First-principles data

Calculations on GaS (space group P6̄m2) (+1.5% isotropic strain within the (0001) plane) with PBE0 yield a calculated band gap E_g of 2.78 eV. Experimentally, unstrained GaS (P63/mmc) has a band gap of 2.5 eV.
With r2SCAN, we obtain for NiAs-type NiS (initially P63mc) a cell volume per atom of 13.2 Å^3/atom. Experiment gives NiS (P63/mmc) a volume of 13.71 Å³/atom (300 K, diffraction).
With PBE, we obtain for MnCoC₂O₆ (space group R3̄) (-1.5% isotropic strain within the (0001) plane) a cell parameter a of 4.673 Å, a unit-cell parameter c of 15.64 Å, a calculated density of 3.939 g/cm³, an average nearest-neighbor distance of 1.467 Å, a minimum distance from O to its nearest neighbors of 1.298 Å and a longest O–X distance (X = first-shell neighbor) of 1.298 Å.
With PET-OMat-S (machine-learned potential), we obtain for CuPt-ordered Ga₂AsSb (space group R3m) (P = 6 GPa) a cell volume per atom of 24.5 Å^3/atom.
With LAK, we obtain for Sr₂Fe₂OS₂F₂ (space group I4/mmm) (ferromagnetic (101) sheets with alternating magnetization) a magnetic moment per atom of 0.00 Bohr magnetons per atom.
With r2SCAN, we obtain for a sheet of In6SSe2Te6 (on the lattice of Sb6SSe2Te6) a calculated band gap E_g of 0.00 eV.
Calculations on Sc₃LaB (space group Pm3̄m) with MACE-MPA-0 (machine-learned potential) yield a ΔE_f of -0.03 eV/atom.
With PBEsol, we obtain for B6N5P (space group Cm) a calculated minimum direct energy gap of 1.979 eV.
Calculations on AuAg₃Sn₄ (space group P2/m) (at the lattice parameters of AuCu₃Sn₄) with PBE yield a DOS near E_F (about ±0.2 eV) of 0.286 states/eV per atom.
Calculations on InGa₅As₆ (space group P3m1) with vdW-DF yield a ΔE_f of -0.32 eV/atom.
With PBE, we obtain for YScN2 (space group P4/mmm) a ΔE_f of -1.74 eV/atom.
With PET-OMAD-S (machine-learned potential), we obtain for TiRuAgAl (space group F4̄3m) a B_0 of 166 GPa.
With r2SCAN, we obtain for Ag (space group Fm-3m) a cell volume per atom of 17.3 Å^3/atom. Experimentally, Ag (Fm-3m) has a volume of 17.05 Å³/atom (293 K, diffraction).
Calculations on GeSiCSn (space group P3m1) (-3% isotropic strain within the (0001) plane) with PBEsol yield a perpendicular strain ε_⊥ along the (0001) normal of 1.038 %.
Calculations on PbTi₂SiO₈ (space group P3m1) (P = 4 GPa) with r2SCAN (remark: doubtful) yield a hole effective mass (harmonic mean over directions) of 1.376 m₀.
With PET-OMAD-S+D3(BJ) (machine-learned potential), we obtain for Mg₃SeTe₂ (space group P3m1) a lowest zone-center optical phonon frequency (negative if imaginary) of 18.43 1/cm.